First-principles data

According to r²SCAN, PbYBa (I4/mmm, no. 139) has a formation energy per atom of -0.69 eV/atom.
At the PET-MAD-S 1.6 (machine-learned potential) level, In2ZnZr3 (P4/mmm, no. 123) shows a formation energy per atom of -0.38 eV/atom.
At the r2SCAN+rVV10 level, CdGeTe (P3m1, no. 156) shows a formation energy per atom of 0.05 eV/atom.
According to r²SCAN, InFe2Zr (P4/mmm, no. 123) (remark: doubtful: it relaxed to a cell whose proportions differ from the given one's by over 8%) has a formation energy per atom of 0.04 eV/atom.
According to rev-vdW-DF2, ordered GeSe0.25Te0.75 (Pm, no. 6) has a formation energy per atom of -0.13 eV/atom.
According to r2SCAN+rVV10, In2Ag6Cu3 (C2/m, no. 12) has a formation energy per atom of 0.04 eV/atom.
At the RPA@r2SCAN level, TaAlO4 (Cmcm, no. 63) shows a formation energy per atom of -2.99 eV/atom.
According to HSE06, VMo4STe9 (Cm, no. 8) (remark: doubtful: it includes the strain energy of another functional's geometry) has a formation energy per atom of -0.36 eV/atom.
According to rev-vdW-DF2, Sn2ZrS3Se3 (Cm, no. 8) has a formation energy per atom of -0.74 eV/atom.
At the BLYP level, Ag2Cr (I4/mmm, no. 139) (remark: doubtful: it includes the strain energy of another functional's geometry) shows a formation energy per atom of 0.39 eV/atom.
At the MACE-MPA-0 (machine-learned potential) level, CaLaPO (R-3m, no. 166) shows a formation energy per atom of -2.14 eV/atom.
According to rev-vdW-DF2, Rh3BaGe2 (P6/mmm, no. 191) (remark: doubtful: it includes the strain energy of another functional's geometry) has a formation energy per atom of -0.47 eV/atom.
According to PET-OMat-S (machine-learned potential), Cd2Mg2S2TeSe (Pm, no. 6) has a formation energy per atom of -0.90 eV/atom.
At the PET-MAD-S 1.6 (machine-learned potential) level, SnAu (Cmmm, no. 65) (remark: doubtful) shows a formation energy per atom of 0.06 eV/atom. In the lab, SnAu (P63/mmc) shows a formation enthalpy of -30.5 kJ/mol, or -0.158 eV per atom (at 273 K, by metal solution calorimetry).
At the OFR2 level, EuSe2 (I4/mmm) (remark: doubtful: it includes the strain energy of another functional's geometry) shows a formation energy per atom of -1.54 eV/atom.
According to HSE06, CaTaNO2 (P4mm) has a formation energy per atom of -2.41 eV/atom.